First-principles data

r²SCAN predicts that BeZn3SeTe3 (Pmm2) (remark: doubtful) has a hole eff. mass (directional harmonic avg.) of 0.436 m0.
BEEF-vdW predicts that MgScPt (Cmcm) (under biaxial strain of -3% in the (001) plane) has a DOS near E_F (about ±0.2 eV) of 0.668 states/eV per atom, a strain energy per atom of 18.03 meV per atom and a mean in-plane normal stress in the tension-positive convention of -5.055 GPa.
r²SCAN predicts that Ca8AgAu3 (P422) has a heat of formation of -0.51 eV atom⁻¹.
r²SCAN predicts that Na2NiBr5 (I4mm) (remark: doubtful: it relaxed to a cell whose proportions differ from the given one's by over 8%) has a heat of formation of -1.13 eV atom⁻¹.
PET-OMAD-S (machine-learned potential) predicts that Zr2TaRu6Zn3 (Cmmm) has a heat of formation of -0.31 eV atom⁻¹.
LAK predicts that CsCl-type CoGa (under uniaxial strain of +2% in the [001] direction) has an atomic volume of 12.0 Å³ per atom. In experiments on unstrained CoGa (Pm-3m), the volume is 11.92 Å³/atom (diffraction).
MACE-MPA-0 (machine-learned potential) predicts that Ta3ZrVN5 (P3m1) (remark: without LO-TO splitting) has a top zone-centre optical mode of 529 cm^-1.
MACE-MPA-0 (machine-learned potential) predicts that Ta6Nb (R-3) has a C44 of 32.03 GPa, a ν (Hill average) of 0.424, a polycrystalline longitudinal sound velocity of 3.943 km s⁻¹, a transverse elastic wave velocity in the polycrystal of 1.428 km s⁻¹ and a Debye temperature from elastic wave velocities of 183.1 K.
HSE06 gives MgLaCu2Zn2 (P-3m1) a theoretical band gap of 0.00 eV.
r²SCAN+D3(BJ) gives Rb2Cu2OSe (Amm2) (remark: doubtful) a hole eff. mass (directional harmonic avg.) of 0.591 m0.
GGA-PBEsol predicts that CaNbVO6 (Cm) (remark: doubtful) has a hole eff. mass (directional harmonic avg.) of 3.651 m0.
HISS gives LaPdGaAl (R3m) a theoretical band gap of 0.00 eV.